Within rev-vdW-DF2, (NS2F4)(BrF2) [P1] is found to have a mass per unit volume of 2.46 g cm⁻³ and an energy relative to the most stable decomposition products of 230 meV atom⁻¹.
NaRh2H6 [P-6m2] was studied in r2SCAN, where its mass per unit volume equals 3.60 g cm⁻³, its energy relative to the most stable decomposition products equals 196 meV atom⁻¹, its cohesive energy Ec equals 2.88 eV per atom and its DOS at the Fermi level equals 0.32 per eV per atom.
Within HSE06 (with PBE's spin-orbit coupling added), NbI3Br [P2_1/c] (gap: HSE06, wavelength: 589, thickness: 500) is found to have a calculated direct–fundamental bandgap difference ΔEg with spin-orbit coupling (SOC) of 0.15 eV.
Measurements on ZnV2O6 (C2/m) find a smallest direct gap of 2.6 eV (powder, diffuse reflectance). Within r2SCAN, ZnV2O6 [P-1] is found to have a calculated Eg^dir of 3.16 eV.
CsZn2InF6 [Fm-3m] was studied in r2SCAN, where its calculated band gap equals 3.6 eV.
Within r2SCAN, NiPt5Cu [Amm2] is found to have a formation energy per atom of -0.1 eV per atom.
Measurements on CaAuP (P63/mmc) find a volume of 20.47 Å³/atom (diffraction). CaAuP [P-6m2] was studied in r2SCAN, where its volume per atom equals 21 Å³/atom.
NaCa3TiO5 [C2/m] was studied in r2SCAN, where its largest local moment equals 0.66 μ_B, its net magnetization equals 0.00 T and its energy advantage of parallel spin alignment over the best alternative arrangement equals -26.2 meV per magnetic atom.
Within G0W0 with the Bethe-Salpeter equation (from r2SCAN), mimetite (Pb5(AsO4)3Cl) (remark: estimated for the indirect exciton, with the direct one at 4.82 eV) is found to have a calculated G0W0+BSE optical gap of 4.55 eV.
Experimentally, MnF2 (P42/mnm) has a Curie-Weiss temperature of -97 K (fitted from 200 to 300 K, from the magnetic susceptibility). MnF2 [Pbcn] was studied in r2SCAN+U fit to orders, where its magnon band width W_mag (fit to spin configurations) equals 9 meV, its Weiss temperature θ from a fit to spin-configuration energies equals -68 K, its magnon velocity from energy mapping equals 2.8 km s⁻¹ and its MFA antiferromagnetic transition temperature T_N by energy-mapping analysis equals 78 K.
Within HSE06, MgS2O7 [C2] is found to have a calculated Eg^dir of 8.01 eV, a mass per unit volume of 2.74 g cm⁻³ and an energy relative to the most stable decomposition products of 33 meV atom⁻¹.
Within r2SCAN+U, LiMn2AsO6 [R3] is found to have a formation energy per atom of -1.8 eV per atom.
YBS3 [Pna2_1] was studied in PBE, where its formation energy per atom equals -1.2 eV per atom.
alpha-LaB3O6 was studied in HSE06, where its calculated band gap equals 7.5 eV.
Rb5I3BrCl [R3m] was studied in a learned potential, Reuss's bound at 300 K, on a structure that the potential relaxed and DFT didn't, where its MLFF Reuss bound on the bulk modulus at T = 300 K equals 12 GPa.
NaSrAgC4 [I4mm] was studied in r2SCAN, where its formation energy per atom equals 0.2 eV per atom.
Lu2MnFeO6 [P2_1/c] was studied in r2SCAN, where its largest local moment equals 3.81 μ_B, its net magnetization equals 0.00 T and its energy advantage of parallel spin alignment over the best alternative arrangement equals -105.9 meV per magnetic atom.
Within r2SCAN, Na3AlTi2O6 [C2/m] (no spin) is found to have a formation energy per atom of -2.7 eV per atom.
SrCu2GeS4 [Ama2] was studied in PBE, where its formation energy per atom equals -0.8 eV per atom.
Li2SrPbO4 [I-42m] was studied in r2SCAN (remark: the crystal is unstable), where its energy required to liberate one O2 molecule equals 1.47 eV per molecule.
Within r2SCAN+rVV10, Ra2BiTe [C2/m] is found to have a formation energy per atom of -1.4 eV per atom.
Within r2SCAN+U, Na2Ni2MnCl8 [C2/m] is found to have a calculated Eg^dir of 2.78 eV.
CoAlF5 [Immm] was studied in r2SCAN+U, where its formation energy per atom equals -3.2 eV per atom.
Within PBE, Hf(TeO3)2 [P21/c] is found to have a mass per unit volume of 4.52 g cm⁻³, an energy relative to the most stable decomposition products of 16 meV atom⁻¹ and a cohesive energy Ec of 5.14 eV per atom.
KPb2 [I4/mcm] was studied in PBE, where its mass per unit volume equals 5.94 g cm⁻³, its energy relative to the most stable decomposition products equals 179 meV atom⁻¹, its cohesive energy Ec equals 2.26 eV per atom and its DOS at the Fermi level equals 0.64 per eV per atom.
AcHfF7 [P2_1/m] was studied in r2SCAN, where its calculated Eg^dir equals 7.98 eV.
Hf2CuSb3 [P-4m2] was studied in r2SCAN, where its mass per unit volume equals 10.02 g cm⁻³, its energy relative to the most stable decomposition products equals 50 meV atom⁻¹, its cohesive energy Ec equals 4.44 eV per atom and its DOS at the Fermi level equals 0.49 per eV per atom.
In the lab, HgF2 (Fm-3m) shows a volume of 14.17 Å³/atom (diffraction). HgF2 [P-3m1] was studied in r2SCAN+D4, where its volume per atom equals 15 Å³/atom.
Within r2SCAN, CePt2Si2 [P4/nmm] is found to have a largest local moment of 0.86 μ_B, a net magnetization of 0.00 T, a magnitude of the spin polarization at the Fermi level of 0.0 % and an energy advantage of parallel spin alignment over the best alternative arrangement of -17 meV per magnetic atom.
Within PBEsol, CaNi4Cu [P-6m2] is found to have a net spin moment of 0.2 μB per atom.
Experiment gives NiSi (Pnma) a density of 5.99 g/cm³. Within r2SCAN, B20 NiSi is found to have a mass per unit volume of 6.48 g cm⁻³, an energy relative to the most stable decomposition products of 108 meV atom⁻¹, a cohesive energy Ec of 5.03 eV per atom and a DOS at the Fermi level of 0.30 per eV per atom.
Within r2SCAN, TcO2 [P4_2/mnm] is found to have a net spin moment of 0.0 μB per atom.